DFT results

compound & symmetry & system & functional & remark & result & measured \\
\hline
Nb2Rh2AsP & P21/m & - & r2SCAN & - & density 9.287 g/cm³; mean distance to the nearest neighbour 2.442 Å; lattice constant a 6.411 Å; lattice constant b 3.798 Å; lattice constant c 7.306 Å; β of the conventional cell 90.11 ° & - \\
tetragonal intermetallic RuSn2 & I4/mcm & - & PBEsol & - & lattice constant a 6.356 Å; lattice constant c 5.712 Å & a = 6.389, c = 5.693 Å (diffraction) \\
tetragonal intermetallic Co2NiAg & I4/mmm & (1 0 0) surface, 3.6 Å slab & HSE06 & - & density of states within about 0.2 eV of the Fermi level 0.151 states/eV per atom; spin polarisation near the Fermi level 82.82 %; largest spin moment on one atom 2.251 μB & - \\
tetragonal intermetallic ScHfSn & P4/nmm & - & PBEsol & without LO-TO splitting & highest zone-center phonon frequency 202 cm⁻¹ & - \\
orthorhombic aluminum manganese tungsten oxide Al2MnWO8 & Cmmm & aluminum-site magnesium, 1/4 substitution & r2SCAN & - & lattice constant a 6.229 Å; lattice constant b 6.499 Å; lattice constant c 5.803 Å; mean distance from the doped site to its 6 nearest neighbours 2.027 Å; change in volume per atom 1.953 % & - \\
trigonal niobium molybdenum nitride NbMoN & P3m1 & niobium-site tin, 1/9 substitution & r2SCAN & - & lattice constant a 3.093 Å; lattice constant c 4.751 Å; mean distance from the doped site to its 3 nearest neighbours 2.451 Å; change in volume per atom 1.205 % & - \\
Ni6In2C & Fm-3m & (111) surface, 13.0 Å film & r2SCAN+rVV10 & - & surface energy 1.73 J/m² & - \\
GaTaO4 & C2/m & (110) surface, 10.8 Å film & SCAN & - & ionization potential 7.32 eV & - \\
tetragonal intermetallic Zr4WZn3 & P4/mmm & (1 1 0) surface, 9.5 Å slab & PBEsol & - & density of states within about 0.2 eV of the Fermi level 0.913 states/eV per atom & - \\
orthorhombic InGa3N2As2 & Cmm2 & neutral gallium vacancy (site 2 of 2), relative to the pure elements, supercell of 32 atoms & PET-OMat-S (machine-learned potential) & - & formation energy 0.74 eV & - \\
hexagonal Hf6Si2P & P-62m & - & SOGGA & - & density of states within about 0.2 eV of the Fermi level 0.276 states/eV per atom & - \\
rhombohedral cesium sodium cobalt fluoride Cs2NaCoF6 & R-3m & sodium-site magnesium, 1/4 substitution & PBEsol & doubtful: the cells may be in different spin or electronic states, so their differences needn't come from the stated change & computed widest gap near the Fermi level 1.387 eV & - \\
YSc2Ni3 & P4/mmm & (110) surface, 9.0 Å film & PBEsol & - & work function 3.36 eV & - \\
tetragonal intermetallic MgSc3Ni2 & P4/mmm & (1 1 0) surface, 8.9 Å slab & LDA & - & density of states within about 0.2 eV of the Fermi level 0.843 states/eV per atom & - \\
Hg2SeTe & Pmn21 & (100) surface, 9.0 Å film & HSE12 & doubtful: it includes the strain energy of another functional's geometry & surface energy 0.12 J/m² & - \\
tetragonal intermetallic Ti5AuIn4 & P4/mmm & - & r2SCAN+SOC & - & density of states within about 0.2 eV of the Fermi level 0.793 states/eV per atom & - \\
hexagonal magnesium molybdenum nitride MgMoN2 & P63/mmc & molybdenum-site zinc, 1/8 substitution & HSE06 & doubtful: the moment doesn't fit the electron count, so bands are partly filled on this k-mesh & computed gap between filled and empty levels 0.000 eV; net spin moment of the cell 1.784 μB; largest spin moment on one atom 0.474 μB & - \\
monoclinic Sr2ZnPBi & P21/m & (0 1 0) surface, 6.7 Å slab & HSE06 & - & ionization potential 4.06 eV & - \\
ferroelectric LiTaO3 & R3c & As substituting for Ta, 1 in 8 & r2SCAN & - & lattice constant a 5.103 Å; lattice constant c 13.66 Å; mean distance from the doped site to its 6 nearest neighbours 1.874 Å; change in volume per atom -2.461 % & - \\
trigonal barium strontium niobium oxide Ba3SrNb2O9 & P-3m1 & oxygen-site arsenic (6-fold site), 1/18 substitution & HSE06 & doubtful: it includes the strain energy of another functional's geometry & substitution energy 6.55 eV & - \\
barium iridium arsenide BaIrAs2 & - & (001)-oriented film, around 11 Å in thickness, indices relative to the ordered structure's axes, outermost Ir exchanged for Ni & HSE06 & - & density of states within about 0.2 eV of the Fermi level 0.443 states/eV per atom & - \\
orthorhombic barium chromium oxide BaCrO4 & Cmcm & (0 0 1) surface, 4.0 Å slab & optB88-vdW & - & electron affinity 3.46 eV & - \\
Zr3Ti3GeSi2 & P-62m & (10-10) surface, 18.2 Å film & PBEsol & - & density of states within about 0.2 eV of the Fermi level 0.854 states/eV per atom & - \\
tetragonal intermetallic CoPt2 & I41/amd & (1 1 0) surface, 6.7 Å slab & PBEsol & - & surface energy 2.42 J/m² & - \\
triclinic Pt4SSe5Te2 & P1 & neutral platinum vacancy (site 1 of 4), supercell of 24 atoms & rVV10 & - & density of states within about 0.4 eV of the Fermi level 0.394 states/eV per atom & - \\
monoclinic ordered In0.25Al0.75P & Cm & (0 1 0) surface, 5.9 Å slab & PBEsol & - & ionization potential 5.69 eV & - \\
trigonal Mg2Zn6S7Se & P3m1 & - & HSE06 & - & computed widest gap near the Fermi level 2.764 eV; computed gap between filled and empty levels 2.764 eV & - \\
tetragonal yttrium gold telluride Y5AuTe4 & I4/m & (0 0 1) surface, 9.1 Å slab & HSE06 & doubtful: it includes the strain energy of another functional's geometry & surface energy 0.55 J/m² & - \\
rhombohedral GeSi7C7Sn & R3m & carbon-site arsenic (site 4 of 7), As doping level: 14.3% & HSE06 & - & density of states within about 0.4 eV of the Fermi level 0.140 states/eV per atom & - \\
titanium carbide Ti2C & - & (100)-oriented film, thickness t ≈ 10 Å & rev-vdW-DF2 & - & work function 2.92 eV & - \\
SrMgAu5 & I-4m2 & (100) surface, 7.1 Å film & HSE06 & - & density of states within about 0.2 eV of the Fermi level 0.270 states/eV per atom & - \\
trigonal intermetallic PtCu2Al2 & P3m1 & (11-20) surface, 8.1 Å slab & HISS+SOC & - & computed band gap 0.00 eV & - \\